{"compound": "NaBeBi", "space_group": "P4/nmm", "method": "MS2", "remark": "doubtful: it includes the strain energy of another functional's geometry", "formation enthalpy [eV/atom]": 0.0}
{"compound": "Ga3Al5As8", "space_group": "P1", "method": "DFT (r2SCAN)", "energy relative to the Cm ordering with 50% unlike pairs [meV atom⁻¹]": 0.264}
{"compound": "Y4Po3Te", "space_group": "Pm-3m", "method": "mBEEF", "volume per atom [Å3/atom]": 31}
{"compound": "AuAg4CuSn4", "space_group": "Pm", "system": "-0.5% biaxial strain in the (100) plane", "method": "DFT (PBEsol)", "electronic DOS in a window of about ±0.2 eV centered on the Fermi energy [states/eV per atom]": 0.322, "energy relative to the unstrained structure [meV atom⁻¹]": 0.089, "average of the two in-plane principal stresses (tension taken as positive) [GPa]": -0.187}
{"compound": "BaZn2", "space_group": "Imma", "method": "hybrid DFT (HSE06)", "B0 [GPa]": 27}
{"compound": "Bi2Se3", "space_group": "P31c", "system": "+2% biaxial strain in the (10-10) plane", "method": "hybrid DFT (HSE06)", "calculated VBM–CBM gap [eV]": 1.5, "experiment": "unstrained Bi2Se3 (trigonal layered, R-3m): band gap = 0.2 eV (optical measurement)"}
{"compound": "PbCd3Se3Te", "space_group": "Pmm2", "method": "DFT (r2SCAN)", "calculated Eg^dir [eV]": 1.960}
{"compound": "BiAs7S12", "space_group": "Pm", "method": "B3PW91", "calculated VBM–CBM gap [eV]": 2.0}
{"compound": "Hg2Cd3Se5", "space_group": "R3m", "method": "DFT (r2SCAN)", "volumetric mass density [g/cm3]": 6.433, "mean nearest-neighbour distance [Å]": 2.665, "lattice parameter a [Å]": 4.361, "c-axis lattice parameter [Å]": 53.27, "⟨d⟩ from the Se site to its 4 NNs [Å]": 2.668}
{"compound": "Zn4S3Te", "space_group": "Pm", "method": "DFT (PBEsol)", "transverse sound velocity vt of the polycrystalline aggregate [km s⁻¹]": 2.521, "Debye characteristic temperature from elastic data [K]": 303.1}
{"compound": "BaCoSe2O8", "space_group": "R-3", "system": "spins parallel", "method": "B1WC", "net magnetization [μ_B/atom]": 0.2}
{"compound": "CdBeSeTe", "space_group": "R3m", "method": "hybrid DFT (HSE06)", "calculated VBM–CBM gap [eV]": 1.3}
{"compound": "α-niobium dioxide", "system": "+1.2% [001]/[110] shear strain", "method": "MACE-MPA-0 (machine-learned potential)", "energy relative to the unstrained structure [meV atom⁻¹]": 0.390, "shear stress τ [GPa]": 0.851}
{"compound": "Y4SnPTe2", "space_group": "Imma", "system": "C2/m order with 62% unlike pairs", "method": "DFT-LDA", "electronic DOS in a window of about ±0.4 eV centered on the Fermi energy [states/eV per atom]": 0.296}
{"compound": "Ru9Ni", "space_group": "P-6m2", "method": "DFT (r2SCAN)", "lattice parameter a [Å]": 2.700, "c-axis lattice parameter [Å]": 21.08, "volumetric mass density [g/cm3]": 12.08, "mean nearest-neighbour distance [Å]": 2.612, "shortest Ni–X distance (X in the first shell) [Å]": 2.561, "distance from nickel to the furthest atom in its first coordination sphere [Å]": 2.700}
{"compound": "CuGa3As2Se2", "space_group": "P-4m2", "method": "DFT (r2SCAN)", "C13 [GPa]": 53.39, "C33 [GPa]": 103.8, "C44 [GPa]": 49.23, "Poisson's ratio (Voigt–Reuss–Hill average)": 0.270, "longitudinal wave speed cL in a polycrystal [km s⁻¹]": 4.756, "transverse sound velocity vt of the polycrystalline aggregate [km s⁻¹]": 2.671}
{"compound": "Al3B2P5", "space_group": "I-4m2", "system": "on the lattice of Al3B2As5", "method": "DFT (r2SCAN)", "hole effective mass (harmonic mean over directions) [m_e]": 0.362}
{"compound": "AuRhO2", "space_group": "R-3m", "system": "+3.6% shear strain between [1-100] and [0001]", "method": "BLYP", "remark": "doubtful", "hole effective mass (harmonic mean over directions) [m_e]": 2.134}
{"compound": "Sb4Se2S3", "space_group": "C2/c", "method": "PET-OMAD-S+D3(BJ) (machine-learned potential)", "formation enthalpy [eV/atom]": -0.1}
{"compound": "O1-NiO2", "space_group": "P-3m1", "system": "-0.8% uniaxial strain along [1-100]", "method": "r2SCAN+D3(BJ)", "energy relative to the unstrained structure [meV atom⁻¹]": 0.718, "uniaxial stress (+ tensile, − compressive) [GPa]": -2.924}
{"compound": "Li2PbSnS2Se2", "space_group": "P2", "method": "DFT (PBEsol)", "volume per atom [Å3/atom]": 23}
{"compound": "gallium phosphide", "space_group": "R-3m", "system": "+1.5% [11-20]/[1-100] shear strain", "method": "DFT (PBEsol)", "remark": "doubtful", "mean electronic dielectric constant ε∞": 12.64, "zero-frequency electronic refractive index (directional average)": 3.555, "experiment": "unstrained GaP (F-43m): refractive index = 3.02; unstrained GaP (zincblende, F-43m): electronic permittivity = 9.04"}
{"compound": "CaLaY2Te4", "space_group": "P2/m", "system": "+0.8% uniaxial strain along [001]", "method": "DFT (PBEsol)", "electronic DOS in a window of about ±0.2 eV centered on the Fermi energy [states/eV per atom]": 0.524, "energy relative to the unstrained structure [meV atom⁻¹]": 0.249, "uniaxial stress (+ tensile, − compressive) [GPa]": 0.339}
{"compound": "IrCo2Pt2", "space_group": "P4/n", "system": "using the IrCo2Ni2 cell parameters", "method": "DFT (r2SCAN)", "electronic DOS in a window of about ±0.4 eV centered on the Fermi energy [states/eV per atom]": 0.926, "spin polarization near the Fermi level [%]": -19.76, "max. atomic spin moment ms [Bohr magnetons]": 1.824}
{"compound": "Hf2PtNiGe2", "space_group": "R3m", "method": "DFT (PBEsol)", "minimum optical phonon frequency ω_min at the Γ point (imaginary modes negative) [cm-1]": 87.62}
{"compound": "H2V2O5", "space_group": "C2/m", "system": "under biaxial strain of -2.4% in the (001) plane", "method": "DFT (r2SCAN)", "lattice parameter a [Å]": 11.69, "b [Å]": 2.808, "c-axis lattice parameter [Å]": 4.903, "volumetric mass density [g/cm3]": 3.807, "mean nearest-neighbour distance [Å]": 1.375, "shortest O–X distance (X in the first shell) [Å]": 1.016, "experiment": "H2V2O5 (C2/m): a = 12.208, b = 2.997, c = 4.84 Å (nanostructure, powder X-ray diffraction, on the paper's own axes)"}
{"compound": "Ba2InGaO5", "space_group": "Cm", "system": "(001)-plane biaxial strain: +1%, cell clamped out of plane", "method": "DFT (PBEsol)", "energy relative to the unstrained structure [meV atom⁻¹]": 1.902, "average of the two in-plane principal stresses (tension taken as positive) [GPa]": 2.208}
{"compound": "ScV2In4", "space_group": "I4/mmm", "system": "pressurized to 8 GPa", "method": "DFT-LDA", "electronic DOS in a window of about ±0.2 eV centered on the Fermi energy [states/eV per atom]": 0.649}
{"compound": "MgWN2", "space_group": "P63/mmc", "method": "r2SCAN+SOC", "me* [m_e]": 0.48}
{"compound": "Pb2Sn2CdS5", "space_group": "R3m", "system": "on the lattice of Pb2Sn2ZnS5", "method": "BEEF-vdW", "remark": "doubtful: the gap is so narrow that the bands may be crossed or inverted", "calculated Eg^dir [eV]": 0.220}
{"compound": "PdTeBr", "space_group": "C2/m", "method": "vdW-DF-cx", "remark": "doubtful: the gap is so narrow that the bands may be inverted", "hole effective mass (harmonic mean over directions) [m_e]": 0.550}
{"compound": "alpha-Al4SiC4", "system": "pressurized to 4.5 GPa", "method": "hybrid DFT (HSE06)", "lattice parameter a [Å]": 3.245, "c-axis lattice parameter [Å]": 21.49, "volumetric mass density [g/cm3]": 3.120, "mean nearest-neighbour distance [Å]": 1.920, "shortest Al–X distance (X in the first shell) [Å]": 1.892, "distance from aluminum to the furthest atom in its first coordination sphere [Å]": 2.126, "experiment": "Al4SiC4 (hexagonal, P63mc) at ambient pressure: density = 3.03 g/cm³; Al4SiC4 (hexagonal, P63mc) at ambient pressure: a = 3.28, c = 21.7 Å (X-ray diffraction)"}